First-principles data

formula	space group	case	method	result	lab value
Mn4Fe3ZnC2	P4/mmm	-	r²SCAN	ΔE$_{f}$ 0.03 eV/atom	-
FeNbCl6	P-1	-	r2SCAN+U+rVV10	D$_{calc}$ 3.34 g/cc; decomposition energy (negative if stable) 69 meV atom⁻¹	-
alpha-quartz GeO$_{2}$	P3$_{1}$21, no. 152	-	r2SCAN+U	cell volume per atom 13.6 Å³ per atom	volume 13.53 Å³/atom (diffraction)
Cu$_{2}$F$_{8}$GdK	I422, no. 97	-	r²SCAN	D$_{calc}$ 4.74 g/cc; decomposition energy (negative if stable) 20 meV atom⁻¹; energy of cohesion 4.55 eV/atom	-
UPt2Sn	P63/mmc	-	GGA-PBE	max. atomic moment 1.90 Bohr magnetons; net magnetization 0.00 T; unsigned degree of spin polarisation at E$_{F}$ 0.0 %; lowest energy among non-FM spin configurations, referenced to FM -49 meV per magnetic atom	-
ThGeSi	P-6m2	-	r²SCAN	magnetic moment per atom 0.00 Bohr magnetons per atom	-
AsIr$_{2}$SnSr	P4/nmm, no. 129	-	r²SCAN	cell volume per atom 20.1 Å³ per atom	-
WO2Cl2	Fmm2	-	GGA-PBEsol	magnetic moment per atom 0.00 Bohr magnetons per atom	-
Ba2LaTaO6	Fm-3m	-	GGA-PBEsol	magnetic moment per atom 0.00 Bohr magnetons per atom	-
alpha-Sb$_{2}$Zr	-	-	r²SCAN	cell volume per atom 24.8 Å³ per atom	volume 24.13 Å³/atom (diffraction)
Rb3V2Br9	P63/mmc	double counting: following, kelvin: 600	PBEsol+DMFT at 600 K, paramagnetic	paramagnetic bandgap E$_{g}$ calculated with DMFT 0.4 eV; DMFT long-time local moment along one axis in the paramagnetic state, maximum over sites 2.1 Bohr magnetons; largest single-axis instantaneous local moment from dynamical mean-field theory 2.32 Bohr magnetons	-
C$_{4}$NVW$_{4}$	P3m1, no. 156	-	r²SCAN	magnetic moment per atom 0.01 Bohr magnetons per atom	-
Sc3PS2Br2	Immm	-	r2SCAN+rVV10	D$_{calc}$ 3.46 g/cc; decomposition energy (negative if stable) 25 meV atom⁻¹; energy of cohesion 5.15 eV/atom	-
As$_{4}$Mg$_{7}$Se$_{6}$Zr$_{3}$	R3m, no. 160	-	r2SCAN+rVV10	D$_{calc}$ 4.96 g/cc; decomposition energy (negative if stable) 21 meV atom⁻¹; energy of cohesion 4.29 eV/atom; DOS at E$_{F}$ 0.15 per eV per atom	-
alpha-O$_{2}$Te	-	-	HSE06	theoretical E$_{g}$^dir 4.26 eV	smallest direct gap 3.79 eV (alpha-O2Te (paratellurite), powder, diffuse reflectance spectroscopy)
AsCd$_{3}$I$_{3}$	Amm2, no. 38	-	r2SCAN+rVV10	magnetic moment per atom 0.00 Bohr magnetons per atom	-